monoclinic MgCd<sub>2</sub>ZnSe<sub>4</sub> (space group Pm, no. 6), at 1 GPa
functional: evGW@r2SCAN
computed E<sub>g</sub> (direct): 2.607 eV

ScInAl2N4 (space group P-4m2)
functional: rSCAN
volume: 12.5 Å^3/atom

cadmium silicon phosphide chalcopyrite, under biaxial strain of -1% in the (100) plane
functional: r2SCAN meta-GGA
lowest Γ-point phonon frequency excluding acoustic modes (imaginary reported as negative): 68.49 cm-1
mean electronic dielectric constant ε<sub>∞</sub>: 9.595
direction-averaged n(0): 3.098
experiment: unstrained CdSiP2 (I-42d): refractive index 3.379 (at 632.8 nm, along c, 300 K)

Nb5Mo3 (space group P4/mmm), at 3 GPa
functional: mBEEF
computed VBM–CBM gap: 0.00 eV

NbW2Mo9 (space group Immm), +1.5% biaxial strain in the (010) plane, other dimensions held
functional: r2SCAN meta-GGA
remark: without LO-TO splitting
top zone-centre optical mode: 257 cm-1

rutile germania
functional: B3LYP
lowest Γ-point phonon frequency excluding acoustic modes (imaginary reported as negative): 176.9 cm-1

rhombohedral YInCu<sub>2</sub>O<sub>4</sub> (space group R-3m, no. 166), superlattice period 2 + 2
functional: GW (G0W0 from PBEsol)
computed VBM–CBM gap: 1.56 eV

TiPd2 (space group I4/mmm)
functional: N12
remark: without LO-TO splitting
top zone-centre optical mode: 205 cm-1

cubic Ti<sub>3</sub>W<sub>5</sub> (space group Im-3m, no. 229)
functional: OFR2
DOS near E<sub>F</sub> (about ±0.2 eV): 1.292 states/eV per atom

epsilon-molybdenum(VI) oxide, -0.75% uniaxial deformation along [001]
functional: r2SCAN+rVV10
total energy per atom referenced to zero strain: 0.085 meV per atom
uniaxial stress (tension positive): -0.301 GPa

tetragonal BaCdGa<sub>3</sub> (space group I-4m2, no. 119)
functional: r2SCAN+rVV10
volume: 23.3 Å^3/atom

Li2HgBr4 (space group P-42m)
functional: DSH
computed VBM–CBM gap: 4.82 eV

orthorhombic Pt<sub>5</sub>NiSi<sub>3</sub> (space group Amm2, no. 38)
functional: DFT (PBEsol)
electron-phonon resistivity at 300 K: 27.0 micro-ohm cm

orthorhombic W<sub>2</sub>Nb<sub>2</sub>CN<sub>3</sub> (space group Amm2, no. 38)
functional: MACE-MPA-0 (machine-learned potential)
lowest Γ-point phonon frequency excluding acoustic modes (imaginary reported as negative): 94.12 cm-1

trigonal SrLaZn<sub>2</sub>Ga<sub>2</sub> (space group P-3m1, no. 164)
functional: TM
DOS near E<sub>F</sub> (about ±0.2 eV): 0.497 states/eV per atom

wurtzite indium(III) antimonide, under biaxial strain of -3% in the (0001) plane
functional: PET-OMAD-S (machine-learned potential)
remark: without LO-TO splitting
top zone-centre optical mode: 183 cm-1
experiment: unstrained InSb (zincblende, F-43m): highest zone-centre phonon 179.6 cm⁻¹ (300 K, polarized micro-Raman)

chalcopyrite AgAlS2 (space group I-42d)
functional: r2SCANh+SOC
volume: 21.2 Å^3/atom
experiment: volume 20.80 Å³/atom (diffraction)

orthorhombic In<sub>2</sub>Al<sub>2</sub>PAs<sub>3</sub> (space group Pmm2, no. 25)
functional: MS1
enthalpy of formation: -0.43 eV per atom

tetragonal TaNb<sub>2</sub>Mo<sub>2</sub>Rh (space group I4mm, no. 107), at 8 GPa
functional: PET-OMAD-S (machine-learned potential)
lowest Γ-point phonon frequency excluding acoustic modes (imaginary reported as negative): 77.48 cm-1

Cu4SSeTe2 (space group P3m1, trigonal)
functional: DFT (PBEsol)
bulk modulus B<sub>0</sub>: 74 GPa

tetragonal GaTiO (space group P4/nmm, no. 129)
functional: OFR2
volume: 13.8 Å^3/atom

K2NiF4-type C2S, +2.4% uniaxial deformation along [110]
functional: DFT (PBEsol)
lowest Γ-point phonon frequency excluding acoustic modes (imaginary reported as negative): 173.0 cm-1
mean electronic dielectric constant ε<sub>∞</sub>: 3.799
direction-averaged n(0): 1.949
experiment: unstrained Ca2SiO4 (larnite): refractive index 1.715 (at 589 nm, single tabulated value)

orthorhombic InAl<sub>4</sub>As<sub>4</sub>Sb (space group Imm2, no. 44)
functional: r2SCAN meta-GGA
lowest Γ-point phonon frequency excluding acoustic modes (imaginary reported as negative): 54.60 cm-1
average lattice thermal conductivity at 300 K: 25.33 W/m-K
mean κ<sub>lat</sub> of the monoisotopic crystal at T = 300 K: 25.52 W/m-K

trigonal Ti<sub>6</sub>O (space group P-31m, no. 162), under biaxial strain of +1% in the (11-20) plane
functional: GFN1-xTB (tight binding)
volume: 16.0 Å^3/atom
experiment: unstrained Ti6O (P-31m): volume 15.43 Å³/atom (diffraction)

rhombohedral NaScBi<sub>2</sub>O<sub>6</sub> (space group R3, no. 146), under biaxial strain of +1.5% in the (0001) plane
functional: r2SCAN meta-GGA
lattice constant a: 5.688 Å
cell length c: 15.24 Å
crystal density: 6.788 g/cm³
mean distance to the closest neighbouring atom: 2.151 Å
minimum first-shell distance around Bi: 2.109 Å
distance from bismuth to the furthest atom in its first coordination sphere: 2.403 Å

monoclinic YLu<sub>2</sub>F<sub>3</sub>Br<sub>6</sub> (space group C2/m, no. 12), -1% uniaxial deformation along [001]
functional: PET-OMAD-S+D3(BJ) (machine-learned potential)
volume: 25.9 Å^3/atom

Ac4N2TeSeI2 (space group Cm)
functional: mBEEF
m<sub>h</sub>* (harmonic average over directions): 1.841 m₀

orthorhombic BaLa<sub>2</sub>Zn<sub>2</sub> (space group Cmmm, no. 65)
functional: r2SCAN meta-GGA
enthalpy of formation: -0.15 eV per atom

triclinic MoN<sub>2</sub>F<sub>4</sub> (space group P-1, no. 2), -0.8% uniaxial deformation along [100]
functional: rVV10
remark: doubtful: the gap is so narrow that the bands may be crossed or inverted
computed VBM–CBM gap: 0.09 eV

Fr2NaBiH2F4 (space group I4/mmm)
functional: PET-MAD-S 1.6 (machine-learned potential)
bulk modulus B<sub>0</sub>: 29 GPa

tetragonal MgZnO<sub>2</sub> (space group P-4m2, no. 115), -2% uniaxial deformation along [001]
functional: BLYP
total energy per atom referenced to zero strain: 0.788 meV per atom
uniaxial stress (tension positive): -0.904 GPa

orthorhombic Zr<sub>2</sub>AuZn (space group Cmmm, no. 65)
functional: r2SCAN+rVV10
enthalpy of formation: -0.40 eV per atom